First-principles data

Zr3SiO8 in Pmmm, on the lattice of Zr3TiO8 / GLLB-SC / theoretical E_gap: 3.8 eV
MgCd2SSe2 in Imm2, -3.6% biaxial strain in the (001) plane, other dimensions held / DFT-LDA (remark: doubtful; without LO-TO splitting) / maximum zone-center phonon frequency (no LO-TO splitting): 402 1/cm
ZrMo2 Laves phase, -0.8% biaxial strain in the (001) plane / PET-OMat-S (machine-learned potential) / energy difference ΔE with respect to the unstrained lattice: 1.584 meV/atom / average in-plane normal stress (+ tensile, − compressive): -1.759 GPa
6H-SiC, started as P63mc / r2SCAN meta-GGA / theoretical direct band gap: 3.555 eV; vs experiment: SiC (cubic, F-43m): smallest direct gap 6.0 eV (300 K)
zirconium palladium sulfide (ZrPdS4) in P2/m, monoclinic / r2SCAN+rVV10 / harmonic average of the effective mass of holes over crystal directions: 0.566 mₑ / G_VRH: 22.00 GPa / E_Hill: 55.33 GPa / ν (Hill average): 0.258
Mg3Cd4HgTe8 in Pm / GLLB-SC / conduction-band effective mass: 0.13 mₑ
InTe, sheet, +2% biaxial strain in its plane / DFT (PBEsol) / conduction-band effective mass: 0.13 mₑ
ScPb2TaO6 in P4/mmm / DFT (PBE) (remark: doubtful) / harmonic average of the effective mass of holes over crystal directions: 0.513 mₑ
CoFe in Cmmm, +1.5% uniaxial strain along [001] / DFT (PBEsol) / electronic density of states near the Fermi level (within about 0.2 eV): 0.890 states/eV per atom / mean Fermi velocity ⟨v_F⟩: 3.579 10⁵ m/s / near-E_F spin polarization: -60.65 % / largest on-site spin moment: 2.560 μB / energy difference ΔE with respect to the unstrained lattice: 1.869 meV/atom / σ_uniaxial (tensile > 0): 4.026 GPa; vs experiment: unstrained CoFe (Pm-3m): ordered moment 2.9 μB (for Fe, ordered alloy, neutron diffraction and magnetometer)
hafnium zirconium oxide (HfZrO4) in P21, monoclinic / DFT (PBEsol) / calculated density: 8.352 g/cm^3 / average nearest-neighbour interatomic distance: 2.061 angstrom / a-axis length: 5.026 angstrom / cell parameter along the b axis: 5.047 angstrom / unit-cell edge length c: 5.232 angstrom / lattice angle β of the conventional cell: 90.00 °
tungsten oxide (WO3) in Pm-3m, cubic, +1.6% uniaxial strain along [001] / WC / volume per atom: 14 Å^3/atom; vs experiment: unstrained WO3 (P21/c): volume 13.24 Å³/atom (diffraction)
Cd1 Mg3 S3 Te1 in P3m1, trigonal, +1% biaxial strain in the (0001) plane / DFT (PBEsol) / harmonic average of the effective mass of holes over crystal directions: 0.464 mₑ / energy difference ΔE with respect to the unstrained lattice: 1.198 meV/atom / average in-plane normal stress (+ tensile, − compressive): 0.797 GPa
cubic BaCl2 in Fm-3m, cubic, +1% uniaxial strain along [001] / DFT-LDA / harmonic average of the effective mass of holes over crystal directions: 1.043 mₑ / energy difference ΔE with respect to the unstrained lattice: 0.381 meV/atom / σ_uniaxial (tensile > 0): 0.442 GPa
BiSbTe in P3m1 / vdW-DF-cx / volume per atom: 34 Å^3/atom
Ag1 H2 Na1 O2 in Pma2, orthorhombic, +2.4% biaxial strain in the (010) plane / vdW-DF-cx (remark: doubtful) / harmonic average of the effective mass of holes over crystal directions: 2.470 mₑ
cobalt titanium nickel germanide (CoTiNi2Ge4) in Pm, monoclinic, +3% biaxial strain in the (100) plane, other dimensions held / DFT (PBEsol) / electronic density of states near the Fermi level (within about 0.2 eV): 0.550 states/eV per atom / energy difference ΔE with respect to the unstrained lattice: 18.67 meV/atom / average in-plane normal stress (+ tensile, − compressive): 6.693 GPa